At the PBEsol level, HfPdPb [F-43m] (remark: without LO-TO splitting) shows a highest Γ-point phonon frequency of 178 cm-1.

According to r²SCAN, AuPd2In [P3m1] (remark: without LO-TO splitting) has a highest Γ-point phonon frequency of 207 cm-1.

At the PBEsol level, Rb3VO8 [I-42m] (remark: without LO-TO splitting) shows a highest Γ-point phonon frequency of 958 cm-1.

According to PBEsol, GaBP2 [P3m1] (+2.4% equibiaxial strain in (0001)) (remark: without LO-TO splitting) has a highest Γ-point phonon frequency of 700 cm-1.

At the PBEsol level, AuAg2Sn [P-6m2] (remark: without LO-TO splitting) shows a highest Γ-point phonon frequency of 158 cm-1.

At the PBEsol level, rock-salt SrO (at 12 gigapascals) (remark: without LO-TO splitting) shows a highest Γ-point phonon frequency of 268 cm-1. In experiments on SrO (Fm-3m) at ambient pressure, the highest zone-centre phonon is 224 cm⁻¹.

According to PBE, fluorite-type TiH2 (at 6 gigapascals) (remark: without LO-TO splitting) has a highest Γ-point phonon frequency of 1338 cm-1.

According to PBEsol, BaAlSiH [P3m1] (remark: without LO-TO splitting) has a highest Γ-point phonon frequency of 1235 cm-1.

At the PBEsol level, wolframite-type ScTaO4 [P2/c] (remark: without LO-TO splitting) shows a highest Γ-point phonon frequency of 818 cm-1.

At the PBEsol level, half-Heusler LiZnAs (at 16 gigapascals) (remark: without LO-TO splitting) shows a highest Γ-point phonon frequency of 436 cm-1.

According to LDA, SiC [P-6m2] (remark: without LO-TO splitting) has a highest Γ-point phonon frequency of 1020 cm-1. In experiments on SiC (3-layer polytype, F-43m), the highest zone-centre phonon is 795 cm⁻¹ (Raman).

At the PET-OMat-S (machine-learned potential) level, BGa2AlN4 [P-42m] (remark: without LO-TO splitting) shows a highest Γ-point phonon frequency of 739 cm-1.

According to r²SCAN, NbMoCo6 [P-6m2] (remark: without LO-TO splitting) has a highest Γ-point phonon frequency of 307 cm-1.

According to PET-OMat-S (machine-learned potential), gamma TiAl (remark: without LO-TO splitting) has a highest Γ-point phonon frequency of 290 cm-1.

At the SevenNet-0 (machine-learned potential) level, ZrTaSi2 [R-3m] (remark: doubtful: it relaxed to a cell whose proportions differ from the given one's by over 8%; without LO-TO splitting) shows a highest Γ-point phonon frequency of 375 cm-1.

At the PET-OMat-S (machine-learned potential) level, Al4PAs3 [R3m] (remark: without LO-TO splitting) shows a highest Γ-point phonon frequency of 427 cm-1.

At the PBEsol level, rock-salt SrTe [Fm-3m] (remark: without LO-TO splitting) shows a highest Γ-point phonon frequency of 119 cm-1.

At the PBEsol level, GeSi5 [I-4m2] (remark: without LO-TO splitting) shows a highest Γ-point phonon frequency of 495 cm-1.

At the PBEsol level, rhombohedral Al4C3 (-0.8% equibiaxial strain in (0001)) (remark: without LO-TO splitting) shows a highest Γ-point phonon frequency of 856 cm-1. As measured, Al4C3 (R-3m) has a highest zone-centre phonon of 864 cm⁻¹ (the highest of six Raman-active modes, at room temperature, by Raman spectroscopy, on a powder).

At the PET-OMAD-S (machine-learned potential) level, WSiAs [P4/nmm] (remark: without LO-TO splitting) shows a highest Γ-point phonon frequency of 458 cm-1.

According to PBEsol, perovskite-type ScRh3B (remark: without LO-TO splitting) has a highest Γ-point phonon frequency of 606 cm-1.

At the PET-MAD-S 1.6 (machine-learned potential) level, HfTa3C4 [P4/mmm] (remark: without LO-TO splitting) shows a highest Γ-point phonon frequency of 625 cm-1.

At the PBEsol level, Be2Ge [Fm-3m] (remark: without LO-TO splitting) shows a highest Γ-point phonon frequency of 389 cm-1.

At the PBEsol level, InScN2 [P-4m2] (lattice parameters set to InGaN2 values) (remark: without LO-TO splitting) shows a highest Γ-point phonon frequency of 681 cm-1.

According to PET-OMAD-S (machine-learned potential), Ti3Sb [Pm-3n] (remark: without LO-TO splitting) has a highest Γ-point phonon frequency of 273 cm-1.

At the PET-MAD-S 1.6 (machine-learned potential) level, TiWN [P4/nmm] (remark: without LO-TO splitting) shows a highest Γ-point phonon frequency of 553 cm-1.

According to LDA, MgGeN2 [R3m] (remark: without LO-TO splitting) has a highest Γ-point phonon frequency of 839 cm-1.

According to PBEsol, ZnO [F-43m] (at 8 GPa) (remark: without LO-TO splitting) has a highest Γ-point phonon frequency of 425 cm-1. In experiments on ZnO (P63mc), the highest zone-centre phonon is 552 cm⁻¹ (the silent B1 mode, at 10 K, by inelastic neutron scattering, on a single crystal).

According to PET-OMAD-S (machine-learned potential), rock-salt TaC [Fm-3m] (at 5 gigapascals) (remark: without LO-TO splitting) has a highest Γ-point phonon frequency of 580 cm-1.

According to PBEsol, L11 NiCu [R-3m] (remark: without LO-TO splitting) has a highest Γ-point phonon frequency of 296 cm-1.

According to PBE, rock-salt ZrC [Fm-3m] (remark: without LO-TO splitting) has a highest Γ-point phonon frequency of 418 cm-1. Experiment gives it a zone-centre TO phonon of 13 THz (zone-centre optical mode, TO and LO not distinguished).

According to PBEsol, TiMoN2 [Imm2] (remark: without LO-TO splitting) has a highest Γ-point phonon frequency of 632 cm-1.